Calculations on HfVO4 (space group No. 65) with r2SCAN meta-GGA yield a magnetization M of 0.17 Bohr magnetons per atom.
With PET-OMat-S (machine-learned potential), we obtain for B20 manganese monogermanide a formation energy from the elements of -0.15 eV per atom.
With DFT-LDA, we obtain for ZrGeSiS6 (space group P2) (remark: doubtful: it includes the strain energy of another functional's geometry) a formation energy from the elements of -0.55 eV per atom.
With SCAN, we obtain for Ca2ZrHfO6 (space group No. 99) an average electron effective mass of 0.56 m_e.
With DFT (PBEsol), we obtain for hexagonal vanadium disilicide a formation energy from the elements of -0.58 eV per atom. When it is measured, the formation enthalpy is -125.6 kJ/mol (hexagonal).
With WC, we obtain for Ta2WCo9 (space group No. 160) an electronic density of states near the Fermi level (within about 0.4 eV) of 0.971 states/eV per atom.
Calculations on HfTi3Se8 (space group I-42m) with GFN1-xTB (tight binding) (remark: doubtful) yield a theoretical Eg of 0.00 eV.
Calculations on ordered Ga0.5Al0.5N (space group No. 166) (cell parameters taken from ScAlN2) with r2SCAN meta-GGA (remark: without LO-TO splitting) yield a highest phonon wavenumber at q = 0 (without LO–TO splitting) of 687 cm-1.
With PBEsol+D3, we obtain for ordered AlSe0.75S0.25 (space group No. 156) (-1.5% biaxial strain parallel to (0001)) a cell volume per atom of 23.1 Å^3/atom.
With DFT (PBE), we obtain for NbTi3O8 (space group No. 12) (uniaxial strain ∥ [100]: +1.2%) an a of 9.526 angstrom, a b of 5.972 angstrom, a c lattice constant of 4.673 angstrom, a D_calc of 4.554 g/cc, a mean nearest-neighbour (NN) spacing of 1.983 angstrom and a shortest Nb–neighbor distance in the first coordination shell of 2.001 angstrom.
With AM05, we obtain for ordered Ge0.125Si0.875 (space group No. 38) (uniaxial strain ∥ [001]: +1%) a theoretical Eg of 0.38 eV.
With DFT (PBEsol), we obtain for a 2D sheet of GeSb2SeTe3 (biaxial strain ε∥ = -2.4%) a mean nearest-neighbour (NN) spacing of 2.891 angstrom, a thickness t measured between outermost atomic centres of 10.88 angstrom, a shortest Se–neighbor distance in the first coordination shell of 2.965 angstrom and a maximum distance from Se to its first-shell neighbors of 2.968 angstrom.
With r2SCAN meta-GGA, we obtain for delta-MgB2H8 a cell volume per atom of 8.5 Å^3/atom.
Calculations on a 2D sheet of GeBiSbTe4 with WC yield an IP of 5.04 eV.
With DFT (PBE), we obtain for Ba2TiNbO6 (space group P4/mmm) (-1% uniaxial strain along [100]) a c lattice constant of 8.187 angstrom, a D_calc of 6.262 g/cc, a mean nearest-neighbour (NN) spacing of 2.190 angstrom, a shortest Ti–neighbor distance in the first coordination shell of 2.022 angstrom, a maximum distance from Ti to its first-shell neighbors of 2.055 angstrom and an average Poisson strain of 0.254 %.
With HSEsol, we obtain for ScPb2TaS6 (space group Fm-3m) a theoretical Eg (direct) of 0.733 eV.
With PET-OMAD-S (machine-learned potential), we obtain for InGaSb2 (space group P3m1) a G_Hill of 21.16 GPa, a Hill Young's modulus EH of 54.67 GPa, a C11 of 71.48 GPa, a C12 of 31.98 GPa, a C13 of 24.28 GPa and a C33 of 89.90 GPa.
Calculations on ordered Cd0.8Hg0.2S (space group No. 44) (+1% biaxial strain parallel to (001)) with r2SCAN+rVV10 yield a cell volume per atom of 25.2 Å^3/atom.
With DFT (PBEsol), we obtain for a 2D sheet of antimony tritelluride (biaxial strain ε∥ = +1.5%) an IP of 5.04 eV.
Calculations on Al4PAs2Sb (space group No. 6) (-0.75% biaxial strain parallel to (010)) with DFT (PBEsol) yield an a of 6.606 angstrom, a b of 4.074 angstrom, a c lattice constant of 6.976 angstrom, a D_calc of 3.631 g/cc, a mean nearest-neighbour (NN) spacing of 2.434 angstrom and a shortest P–neighbor distance in the first coordination shell of 2.350 angstrom.
Calculations on AuCu3-type YPt3 with PET-OMat-S (machine-learned potential) (remark: without LO-TO splitting) yield a highest phonon wavenumber at q = 0 (without LO–TO splitting) of 190 cm-1.
Calculations on ordered WS1.5Se0.5 (space group No. 8) with PET-MAD-S 1.6 (machine-learned potential) (remark: doubtful: it includes the strain energy of another functional's geometry) yield a formation energy from the elements of -0.85 eV per atom.
With DFT (PBEsol), we obtain for Li2HCl (space group No. 166) (uniaxial strain ∥ [1-100]: +3%) an a of 3.393 angstrom, a c lattice constant of 15.90 angstrom, a D_calc of 1.617 g/cc, a mean nearest-neighbour (NN) spacing of 2.262 angstrom, a shortest H–neighbor distance in the first coordination shell of 2.203 angstrom and a maximum distance from H to its first-shell neighbors of 2.372 angstrom.
With MS2, we obtain for sinoite (disilicon dinitride oxide) a theoretical Eg (direct) of 5.430 eV.
Calculations on hcp Ru (space group P63/mmc) (+0.75% biaxial strain in the (10-10) plane) with r2SCAN meta-GGA yield a c lattice constant of 4.295 angstrom, a D_calc of 12.26 g/cc, a mean nearest-neighbour (NN) spacing of 2.655 angstrom, a shortest Ru–neighbor distance in the first coordination shell of 2.655 angstrom, a maximum distance from Ru to its first-shell neighbors of 2.729 angstrom and a strain along the (10-10) plane normal of -0.454 %. Experiment gives unstrained Ru (P63/mmc) a = 2.704, c = 4.278 Å (powder, X-ray diffraction). Experiment gives unstrained Ru (hexagonal close packed, P63/mmc) a density of 12.2 g/cm³.
With MS2, we obtain for ScAgTi2O6 (space group I-42m) (remark: doubtful: it includes the strain energy of another functional's geometry) a formation energy from the elements of -2.74 eV per atom.
With r2SCAN meta-GGA, we obtain for coesite (silicon dioxide) (+2.25% biaxial strain parallel to (001)) a mean in-plane stress σ∥ (positive = tensile) of 4.798 GPa.
Calculations on ZrTi3O8 (space group C222) (+2.4% biaxial strain in the (010) plane) with DFT (PBE) yield a cell volume per atom of 12.6 Å^3/atom.
With optB88-vdW, we obtain for InGa3Se3S (space group No. 156) a theoretical Eg of 0.60 eV.
With DFT (PBE), we obtain for Li6Hf2O7 (space group No. 15) (-3% biaxial strain parallel to (001)) an a of 10.11 angstrom, a b of 5.800 angstrom, a c lattice constant of 10.33 angstrom, a D_calc of 5.681 g/cc, a mean nearest-neighbour (NN) spacing of 1.972 angstrom and a shortest Li–neighbor distance in the first coordination shell of 1.926 angstrom. As measured, Li6Hf2O7 (C2/c) has a = 10.416, b = 5.968, c = 10.159 Å (powder X-ray diffraction, on the paper's own axes).
Calculations on nickel with LAK yield an electronic density of states near the Fermi level (within about 0.2 eV) of 1.171 states/eV per atom, a mean carrier speed at the Fermi energy of 3.628 10⁵ m/s, a spin polarization near the Fermi level of -78.14 %, a G_Hill of 107.5 GPa, a Hill Young's modulus EH of 274.3 GPa and a C11 of 296.2 GPa. When it is measured, the shear modulus is 76 GPa (fcc), the Young's modulus is 199.5 GPa (fcc) and the C11 is 247 GPa (fcc).
Calculations on cubic spinel zinc gallate (uniaxial strain ∥ [111]: +3.6%) with DFT (PBEsol) yield an a of 8.407 angstrom, a D_calc of 6.018 g/cc, a mean nearest-neighbour (NN) spacing of 1.988 angstrom, a shortest Zn–neighbor distance in the first coordination shell of 1.980 angstrom, a maximum distance from Zn to its first-shell neighbors of 2.018 angstrom and an average Poisson strain of -0.844 %. As measured, unstrained ZnGa2O4 (spinel, Fd-3m) has a = 8.37 Å and a density of 6.17 g/cm³ (single crystal).